Simulation summary

Within revPBE+D3, full-Heusler MnRh2Ge is found to have a formation enthalpy of -0.51 eV per atom.
Within HSEsol, orthorhombic ZnSb (space group Pbca) is found to have a B0 of 60 GPa. Experimentally, ZnSb (Pbca) has a bulk modulus of 54.8 GPa (roughly, at 300 K, from ultrasonic elastic constants).
rock-salt CaO (space group Fm-3m) was studied in PBEsol, where its G_iso equals 80.1 GPa, its E (polycrystalline average) equals 195 GPa, its isotropic transverse contraction ratio equals 0.218, its elastic stiffness constant C11 equals 228 GPa, its elastic stiffness constant C12 equals 59.1 GPa and its elastic stiffness constant C13 equals 59.1 GPa. When it is measured, the shear modulus is 80.59 GPa (B1), the Young's modulus is 181 GPa (polycrystal, 273 K), the Poisson's ratio is 0.212 (rock salt, 298 K, Hill average of single-crystal constants, ultrasonic pulse), the C11 is 224 GPa (lime, single crystal, 298 K) and the C12 is 57.7 GPa (lime, single crystal, 298 K).
tephroite (Mn2SiO4) was studied in vdW-DF2, where its spin moment of manganese equals 4.16 Bohr magnetons. In the lab, Mn2SiO4 (Pnma) shows an ordered moment of 4.33 μB (tephroite, single crystal, for Mn, 20 K, M2 site, antiferromagnetic component, in applied magnetic field, polarized neutron diffraction).
hcp Hf was studied in revPBE, where its longitudinal elastic wave velocity equals 3.71 km s⁻¹, its speed of sound (shear) equals 2.08 km s⁻¹ and its Debye temperature equals 242 K. Experiment gives it a longitudinal speed of sound of 3671 m/s, a transverse speed of sound of 2000 m/s (hcp) and a Debye temperature of 252 K (compiled low-temperature limit).
monoclinic TiS3 (space group P21/m) was studied in HSE06 (remark: without LO-TO splitting), where its highest Γ-point phonon frequency equals 591 cm^-1. As measured, it has a highest zone-centre phonon of 559 cm⁻¹ (type B, Ag diatomic stretching mode, Raman scattering).
Within LAK, B2 CoHf is found to have a spin moment of hafnium of 0.28 Bohr magnetons and a spin moment of cobalt of 1.64 Bohr magnetons.
Within OFR2, half-Heusler SnNiHf (space group F-43m) is found to have a G_iso of 85.2 GPa, an E (polycrystalline average) of 212 GPa, an isotropic transverse contraction ratio of 0.245, an elastic stiffness constant C11 of 263 GPa, an elastic stiffness constant C12 of 76.4 GPa and an elastic stiffness constant C13 of 76.4 GPa. When it is measured, the shear modulus is 65.9 GPa (half-Heusler, isotropic polycrystal, printed as c44, RUS), the Young's modulus is 161.1 GPa (half-Heusler, polycrystal, RUS) and the Poisson's ratio is 0.223 (half-Heusler, polycrystal, RUS).
HoCoO3 (space group Pnma) was studied in HSE06, where its formation enthalpy equals -2.53 eV per atom.
delafossite CuLaO2 (space group R-3m) was studied in PBE0, where its highest zone-center phonon frequency with LO-TO splitting equals 701 cm^-1.
rock-salt LiBr was studied in r2SCAN, where its static dielectric constant equals 14.4. When it is measured, the static permittivity is 13.2 (single crystal, 293 K, at 1 kHz).
alpha-PdTi was studied in HSE06, where its spin moment of titanium equals 0.95 Bohr magnetons.
bixbyite In2O3 was studied in HSEsol, where its high-frequency dielectric constant equals 4.02. Experiment gives it an electronic permittivity of 3.95.
Within HSE06, chalcopyrite GaCuTe2 is found to have a B0 of 52 GPa. When it is measured, the bulk modulus is 44 GPa (chalcopyrite).
CdI2-type TiTe2 was studied in RPBE (remark: it relaxed far from the starting structure), where its magnetic moment per atom equals 0.00 μB per atom.
hexagonal Lu (space group P63/mmc) was studied in OFR2, where its magnetic moment per atom equals 0.00 μB per atom.
orthorhombic SnCu2Tl2S4 (space group Ibam) was studied in SCAN, where its mean atomic volume equals 22.8 A^3/atom. When SnCu2Tl2S4 (Ibam) is measured, the volume is 22.58 Å³/atom (175 K, diffraction).
chalcostibite CuSbS2 was studied in r2SCAN, where its high-frequency dielectric constant equals 12.0.
Within r2SCAN, at 300 K with vibrations, cubic GdB6 (space group Pm-3m) is found to have a mean atomic volume of 10.0 A^3/atom. Measurements on it find a volume of 9.93 Å³/atom (diffraction).
Within r2SCAN0, alpha-WCl6 is found to have a formation enthalpy of -0.97 eV per atom. As measured, it has a formation enthalpy of -141.9 kcal/mol (298 K).
Within vdW-DF3-opt2, fluorite-type SrCl2 (space group Fm-3m) is found to have an ωTO(Γ) of 146 cm^-1. When it is measured, the zone-centre TO phonon is 141 cm⁻¹ (fluorite, single crystal, infrared).
PbSiO3 (space group P2/c) was studied in r2SCANh, where its mean atomic volume equals 14.9 A^3/atom. Experiment gives it a volume of 14.93 Å³/atom (diffraction).
Within QSGW, weissbergite (TlSbS2) (at the r2SCAN+rVV10 geometry) is found to have a calculated minimum direct band gap of 2.45 eV. When it is measured, the smallest direct gap is 1.69 eV (300 K, reflectivity).
Within rVV10, rock-salt UO is found to have a magnetic moment per atom of 1.03 μB per atom.